First-principles data

1. FeNi2Zn (Pmmm, no. 47): DFT-PBE volume 11.8 A^3/atom
2. ordered KCl0.5Br0.5 (P4/mmm, no. 123): PET-MAD-S 1.6+D3(BJ) (machine-learned potential) volume 32.7 A^3/atom
3. ordered Si3.5Ge0.5C3 (R3m, no. 160), at 4 GPa: r²SCAN+rVV10 volume 11.5 A^3/atom
4. ordered W0.75Mo0.25S2 (Imm2, no. 44), under uniaxial strain of -1% in the [100] direction: GFN1-xTB (tight binding) volume 17.0 A^3/atom
5. LiAuS2 (P-1, no. 2), P-1 site ordering, fraction of unlike pairs = 46%: DFT-PBE volume 22.5 A^3/atom
6. WZ AlAs: DFT-PBEsol (remark: doubtful) volume 22.9 A^3/atom; vs experiment: AlAs (F-43m): volume 22.67 Å³/atom (diffraction)
7. SrPbRu2O6 (Amm2), +2.4% biaxial strain in the (001) plane: MACE-MPA-0 (machine-learned potential) volume 13.0 A^3/atom
8. Mg4SSeTe2 (Cm, no. 8): PET-OMat-S (machine-learned potential) volume 29.5 A^3/atom
9. rocksalt MgSe: PET-OMat-S (machine-learned potential) volume 20.9 A^3/atom
10. ScBa2NbO6 (P4/mmm): SevenNet-l3i5 (machine-learned potential) volume 14.6 A^3/atom
11. In2SbAs (P-4m2): LAK volume 33.7 A^3/atom
12. CoCu3Al5 (P2/m, no. 10), at 2 GPa: EAM (force field) volume 16.4 A^3/atom
13. β-SiBr4, under uniaxial strain of +1.5% in the [001] direction: PET-MAD-S 1.6+D3(BJ) (machine-learned potential) volume 33.5 A^3/atom; vs experiment: unstrained SiBr4 (P21/c): volume 33.91 Å³/atom (147 K, diffraction)
14. C (Fd-3m, no. 227): DFT-PBEsol volume 5.6 A^3/atom; vs experiment: volume 5.67 Å³/atom (diffraction)
15. TaVSe2 (R-3m): SevenNet-l3i5 (machine-learned potential) (remark: doubtful: it relaxed to a cell whose proportions differ from the given one's by over 8%) volume 16.7 A^3/atom
16. Zr4CoPt3Si4 (Pm, no. 6): DFT-PBE volume 16.1 A^3/atom
17. MnFeGa (P63/mmc, no. 194): DFT-PBEsol volume 12.3 A^3/atom
18. CoNi2B3 (Amm2, no. 38), (001)-plane biaxial strain: +3%: DFT-PBE volume 8.3 A^3/atom
19. MoReS4 (C2/m, no. 12), under uniaxial strain of +1% in the [001] direction: r²SCAN+D3(BJ) volume 17.8 A^3/atom
20. Na2O (Fm-3m, no. 225): revPBE+D3 volume 14.8 A^3/atom; vs experiment: volume 14.25 Å³/atom (diffraction)
21. Pb3CdSn2Se6 (Cmmm, no. 65): DFT (r2SCAN) volume 27.8 A^3/atom
22. monoclinic Se (P21/c, no. 14): rev-vdW-DF2 volume 29.4 A^3/atom; vs experiment: volume 30.13 Å³/atom (diffraction)
23. Cu2FeTiSe4 (I-42m): SevenNet-l3i5 (machine-learned potential) volume 22.4 A^3/atom
24. TiO2 (P3121, no. 152): DFT (LDA) volume 19.1 A^3/atom; vs experiment: TiO2 (P42/mnm): volume 10.39 Å³/atom (300 K, diffraction)